Formula; Symmetry; Case; Method; Remark; Result; experiment
ZnPt2TiLa; I-4m2; (100) biaxial strain, ε = +1.5%; r2SCAN; -; "unit-cell edge length c 12.16 Å; ρ_calc 10.71 g/cm^3; mean nearest-neighbour distance 2.709 Å; minimum distance from La to its nearest neighbors 3.175 Å; largest La–ligand distance in the first coordination shell 3.196 Å; (100) out-of-plane strain -2.534 %"; -
Zn2CuPd; P4/mmm; -; PBEsol; -; mean atomic volume 13.1 Å^3/atom; -
SnSTe; P63mc; -; HSE06; -; calculated electronic band gap 0.00 eV; -
Fr2CsI3Cl6; C2/m; -; HSE06; -; formation energy referenced to the R-3m phases of FrICl2 and CsICl2 0.127 meV atom⁻¹; -
GaMg3Sr; Cmcm; -; r2SCAN; -; formation enthalpy -0.17 eV/atom; -
hexagonal tungsten carbide; P-6m2; uniaxially strained by +1.6% along [0001]; HSE06; -; calculated electronic band gap 0.00 eV; unstrained WC (P-6m2): band gap 0 eV (a metal, no gap)
Ag5Sr; F-43m; at 2 gigapascals; PET-OMat-S (machine-learned potential); without LO-TO splitting; highest phonon wavenumber at q = 0 (without LO–TO splitting) 218 1/cm; -
SrAsH; P21/m; +1.6% biaxial strain in the (010) plane; LAK; -; mean atomic volume 23.6 Å^3/atom; -
CuRhYSi2; I-4m2; -; PBEsol; -; "softest optical mode frequency at q = 0 (negative if unstable) 142.9 1/cm; basal-plane resistivity due to electron-phonon scattering at 300 K 30.60 μΩ-cm; 300 K lattice-scattering resistivity along c 15.55 μΩ-cm; λ 0.438; electronic MFP λe (T = 300 K) 5.382 nm"; -
Al5Cu3; P-6m2; -; PBEsol; -; "basal-plane resistivity due to electron-phonon scattering at 300 K 7.855 μΩ-cm; 300 K lattice-scattering resistivity along c 10.55 μΩ-cm; λ 0.302; electronic MFP λe (T = 300 K) 15.28 nm"; -
KLiMgSe2; I-4m2; -; vdW-DF-cx; -; softest optical mode frequency at q = 0 (negative if unstable) 70.88 1/cm; -
Li3NaSe2; P-4m2; with the lattice vectors of NaLi3Te2; HSE06; -; calculated min. direct gap 3.104 eV; -
LaSc2Zn; P4/mmm; -; AM05; -; mean atomic volume 23.4 Å^3/atom; -
SrCuPb; I41md; -; HSE06; -; mean atomic volume 28.4 Å^3/atom; -
AlRuCl6; R-3m; uniaxially strained by -2% along [0001]; rVV10; not the ground state; magnetic moment 0.00 Bohr magnetons per atom; -
TeSe2; R-3m; uniaxially strained by +1% along [1-100]; r2SCAN+D3(BJ); -; softest optical mode frequency at q = 0 (negative if unstable) 71.84 1/cm; -
CaTiCu2; P4/mmm; -; PBEsol+SOC; -; magnetic moment 0.10 Bohr magnetons per atom; -
Ru3NbSi4; R3; with the lattice vectors of NbCo3Si4; PBEsol+DMFT; -; "largest long-lived d-shell local moment in the paramagnetic state 0.089 μB; highest instantaneous on-site magnetic moment of the d electrons 1.715 μB; quasiparticle mass renormalization 1.095"; -
HgMgTe2; Pmn21; at 1 gigapascals; HSE06; -; mean atomic volume 33.7 Å^3/atom; -
GeSe2O6; P21/c; (100) biaxial strain, ε = -1%; PBEsol0; -; calculated min. direct gap 6.590 eV; unstrained GeSe2O6 (P21/c): band gap 5.27 eV (powder, optical diffuse reflectance)
GaInSb2; Cm; -; r2SCAN; -; "length of lattice vector a 16.63 Å; length of lattice vector b 4.472 Å; unit-cell edge length c 7.755 Å; ρ_calc 5.561 g/cm^3; mean nearest-neighbour distance 2.707 Å; angle β between the conventional lattice vectors a and c 117.5 degrees"; -
W3Ti3Si4; Amm2; -; r2SCAN; -; "ρ_calc 9.229 g/cm^3; mean nearest-neighbour distance 2.469 Å; length of lattice vector a 3.434 Å; length of lattice vector b 9.225 Å; unit-cell edge length c 9.173 Å; average distance from the W site to its first coordination shell 2.567 Å"; -
B3 beryllium telluride; -; (111) biaxial strain, ε = +1%; DD-PBE0; -; calculated min. direct gap 4.289 eV; unstrained BeTe (zinc blende, F-43m): smallest direct gap 4.1 eV (300 K, optical reflection)
zinc blende cadmium sulfide; -; uniaxially strained by +1.5% along [111]; PBEsol; -; mean atomic volume 25.0 Å^3/atom; unstrained CdS (F-43m): volume 24.81 Å³/atom (diffraction)